Relaxed structures from a DFT study of S on N's site in Si2ON2 (Cmc21)

They can include metastable forms and reference structures, such as a clean host or a free molecule. Learned potentials proposed many of the starting structures, and made any amorphous part.

A periodic cell (N31O16SSi32, charge -1), relaxed in r2SCAN with forces of up to 0.40 eV/Å left:
80
Lattice="8.8846 -5.5009 0 -8.8846 -5.5009 0 0 -5.5009 -9.712" pbc="T T T"
O 0.035 -15.348 -9.685
Si -2.859 -12.986 -9.684
Si -1.614 -10.206 -9.682
Si -7.242 -10.14 -9.696
Si -2.844 -7.436 -9.702
Si 2.85 -7.376 -9.685
O -4.431 -12.651 -9.464
O 4.496 -12.455 -9.528
O -0.05 -9.82 -9.449
N 2.651 -14.348 -9.114
N 1.944 -11.62 -8.998
N 2.465 -8.889 -8.958
N -2.44 -14.487 -8.93
N -1.943 -11.729 -8.933
N -2.599 -8.982 -8.936
N -1.872 -6.234 -8.936
N -6.869 -11.596 -8.828
Si -6.072 -8.802 -7.415
Si -1.572 -11.846 -7.261
Si 1.601 -11.695 -7.311
Si 6.063 -9.153 -7.264
Si -3.004 -9.136 -7.259
Si 2.906 -9.033 -7.294
Si -1.552 -6.427 -7.25
O 4.475 -9.437 -7.091
Si 1.583 -6.251 -7.063
O 0.022 -11.94 -6.998
O -4.613 -9.436 -7.001
S -8.083 -9.302 -7.001
O 0.002 -6.81 -6.997
N 2.716 -12.79 -6.598
N -2.41 -13.15 -6.508
N -2.083 -10.377 -6.5
N 1.938 -10.212 -6.534
N -2.574 -7.631 -6.511
N 2.607 -7.561 -6.503
N -1.95 -4.918 -6.482
Si 1.551 -4.84 -5.05
Si -1.599 -10.211 -4.852
Si 1.561 -10.141 -4.867
Si -6.033 -7.409 -4.885
Si -2.919 -7.488 -4.822
Si 6.087 -7.499 -4.839
Si 2.934 -7.439 -4.828
Si -1.558 -4.791 -4.808
O -0.029 -9.837 -4.654
O 4.524 -7.195 -4.573
O -4.47 -7.157 -4.507
O 0.004 -4.651 -4.451
N -6.459 -8.958 -4.222
N -1.901 -11.735 -4.095
N 1.924 -11.667 -4.122
N -2.532 -8.999 -4.08
N 6.464 -8.996 -4.074
N 2.5 -8.943 -4.082
N -2.008 -6.269 -4.054
N 2.071 -6.199 -4.049
Si 2.795 -3.57 -2.514
Si -2.929 -9.136 -2.414
Si 2.896 -9.056 -2.419
Si -1.578 -6.403 -2.401
Si 7.323 -6.358 -2.418
Si -7.29 -6.294 -2.435
Si 1.568 -6.307 -2.448
Si -2.828 -3.624 -2.413
O 0.019 -12.084 -2.164
O -4.515 -9.41 -2.234
O 4.475 -9.369 -2.199
O 0.004 -6.705 -2.197
N -2.041 -10.393 -1.651
N 2.033 -10.327 -1.66
N -6.41 -7.559 -1.677
N 2.533 -7.52 -1.711
N 1.87 -4.776 -1.696
N -2.49 -7.649 -1.64
N 6.469 -7.636 -1.646
N -1.968 -4.894 -1.64
Si 2.925 -7.311 -0.076
Si 7.347 -4.719 -0.01
Si 1.533 -4.608 -0.022
